Computed values

1. Ag1 Cu1 Ti1 Zr1 (space group No. 99): BEEF-vdW V/N 17.7 Å³ per atom
2. Cr1 Ir1 Ta2 (space group No. 123): r²SCAN D_calc 16.39 g/cm^3, average distance from each atom to its closest neighbor 2.687 Å, a-axis lattice constant 3.136 Å, cell length c 6.242 Å, average distance from the Ir site to its 8 nearest neighbors 2.763 Å
3. RbVSe2 (space group I-4m2): HSE (remark: without LO-TO splitting) maximum zone-center phonon frequency (no LO-TO splitting) 313 cm⁻¹
4. Br3 I3 K2 Li1 Sc1 (space group No. 8): GGA-PBEsol maximum phonon frequency at Γ (simulation cell) 255.3 cm⁻¹, ΔH_mix relative to K₂LiScBr₆ (I4/m) and K₂LiScI₆ (I4/m) 1.311 meV/atom
5. CsRbH4N2 (space group Pm): r²SCAN (remark: doubtful) harmonic average of the effective mass of holes over crystal directions 2.131 m0
6. Hf3 Se1 (space group No. 63): r²SCAN minimum optical phonon frequency ω_min at the Γ point (imaginary modes negative) 70.14 cm⁻¹
7. Ag1 Al1 Zr2 (space group No. 139), in the Zr₂ZnAl lattice: r²SCAN room-temperature resistivity 23.9 μΩ cm
8. In1 Mg1 Pt2 (space group No. 139), -3% equibiaxial strain in (001): SevenNet-l3i5 (machine-learned potential) minimum optical phonon frequency ω_min at the Γ point (imaginary modes negative) 90.71 cm⁻¹
9. ZnBi2ZrO6 (space group R3): GGA-PBEsol isotropic shear modulus μ (Hill approximation) 26.21 GPa, VRH-averaged elastic modulus E 72.28 GPa, elastic stiffness constant C11 187.6 GPa, elastic stiffness constant C12 119.7 GPa, elastic stiffness constant C13 52.69 GPa
10. Co1 Mn1 N2 Zn6 (space group No. 139): TM (remark: doubtful) V/N 12.6 Å³ per atom
11. MnP-type nickel monosilicide (space group No. 62), uniaxial strain ∥ [100]: -2%: SevenNet-l3i5 (machine-learned potential) V/N 12.2 Å³ per atom; vs experiment: unstrained NiSi (Pnma): volume = 12.09 Å³/atom (diffraction)
12. C1 Ge3 Hf3 Sn1 (space group No. 156): r²SCAN (remark: without LO-TO splitting) maximum zone-center phonon frequency (no LO-TO splitting) 649 cm⁻¹